Y₂CoIn₈ intermetallic (P4/mmm) by r2SCAN -> theoretical band gap 0.00 eV [experimental value: band gap = 0 eV (a metal, no gap)]
KCuHgS₂ (potassium copper mercury sulfide) (I-4m2) by HSE06 -> theoretical band gap 1.44 eV
Nb3SeCl7 (P3m1) by HSE06 -> theoretical band gap 1.66 eV
KInTe (Cmcm) by HSEsol -> theoretical band gap 0.35 eV